Calculated properties

1. zinc antimonide ZnSb<sub>2</sub> (I4<sub>1</sub>22): PET-OMat-S (machine-learned potential) volume 28.4 Å³ per atom
2. ZrMo2O8 (C2/c): r2SCAN+rVV10 volume 12.9 Å³ per atom; vs measured: volume 13.00 Å³/atom (diffraction)
3. MgZn<sub>3</sub>STe<sub>2</sub>Se (Pmm2): PET-OMAD-S (machine-learned potential) volume 25.3 Å³ per atom
4. Zn4OTe3 (P-43m): PET-OMAD-S (machine-learned potential) volume 23.0 Å³ per atom
5. kesterite-type Ag<sub>2</sub>ZnGeSe<sub>4</sub>: DFT (r2SCAN) volume 24.8 Å³ per atom
6. magnesium hafnium oxide MgHf<sub>2</sub>O<sub>5</sub> (Cmcm): DFT (r2SCAN) volume 13.2 Å³ per atom
7. CoCuPd<sub>8</sub> intermetallic (Cmmm), pressurized to 6 GPa: DFT-PBEsol volume 13.5 Å³ per atom
8. AuIn (I41/amd): WC volume 20.2 Å³ per atom